Calculated properties

1. trigonal LiSrCdAsS (#164), neutral missing S atom, S-rich: r2SCAN+rVV10 formation energy 5.21 eV
2. Fe3Ni (Cmmm): DFT-r2SCAN shear modulus 52 GPa, Young's modulus 144 GPa
3. triclinic FeSi15H14 (#1): DFT-HSE06 computed band gap 1.84 eV
4. tetragonal Nb4CS4 (#140), no spin: DFT-r2SCAN density 3.58 g/cm³, cohesive energy 5.85 eV/atom, states at Fermi level 0.339 per eV per atom
5. orthorhombic BaSi2 (#62): DFT-HSE06 computed band gap 1.28 eV [observed: band gap 1.3 eV (orthorhombic, BaSi2 type, 300 K, indirect; one of two listed values)]
6. orthorhombic CuHgAlTe3 (#20): DFT-HSE06 computed least direct gap 1.31 eV
7. cubic Sr3LaAsSe3 (#217): r2SCAN+rVV10 formation energy -2.22 eV/atom
8. Bi2Fe4O9 (Pbam): DFT-HSE06 computed least direct gap 3.60 eV [observed: Bi2Fe4O9 (Pbam): smallest direct gap 2.8 eV (film, optical)]
9. tetragonal Sr11Si4O19 (#119): DFT-HSE06 computed band gap 3.77 eV
10. cubic Ni3Zn (#221), (110)-oriented surface: DFT-r2SCAN work function 4.39 eV
11. Ba3Ga3Ge2NbO14 (P321): DFT-HSE06 computed least direct gap 5.14 eV
12. monoclinic CsK(SH)(SeH) (#11): r2SCAN+rVV10 magnetic moment 0.00 μB/atom
13. trigonal ScTi4N4 (#164): DFT-r2SCAN volume 10.8 Å³/atom
14. monoclinic Sr2IrTaO6 (#14): DFT-r2SCAN density 8.48 g/cm³, energy above competing phases 11 meV/atom, cohesive energy 6.25 eV/atom
15. monoclinic Y2GaIrW2O12 (#4), (001)-oriented surface, on: cation: DFT-r2SCAN (remark: with the H2O split) adsorption energy of H2O on a metal or metalloid ion -2.29 eV
16. 1T-TiS2: optB86b-vdW magnetic moment 0.00 μB/atom
17. La2Al3Si3 (P3m1): DFT-r2SCAN computed band gap 0.00 eV
18. orthorhombic Hf3BOTe (#51): DFT-r2SCAN magnetic moment 0.00 μB/atom
19. hexagonal Mn3In2Cl8 (#186): r2SCAN+rVV10 formation energy -1.43 eV/atom
20. monoclinic RhPtGe2 (#11): DFT-r2SCAN bulk modulus 171 GPa
21. cubic Cs2NaYH6 (#225): r2SCAN+U ΔSCF, scaled to measurement estimated energy of Ce³⁺'s lowest 4f-5d absorption 2.26 eV
22. BaCuSi2O6 (I4/mmm): DFT-HSE06 volume 14.0 Å³/atom [observed: BaCuSi2O6 (I41/acd): volume 14.07 Å³/atom (293 K, diffraction)]
23. Zn2Sn2SbP3 (C2), Al on Sn's site: a hydrogen-like model (on r2SCAN+rVV10's band mass) (remark: a hydrogen-like estimate) defect's deepest level, from the nearer band edge 0.02 eV, Al's acceptor level above the valence-band top 0.02 eV
24. orthorhombic IrSiTe (#43): DD-r2SCANH with spin-orbit coupling excess of the least direct gap over the band gap by DD-r2SCANH 0.33 eV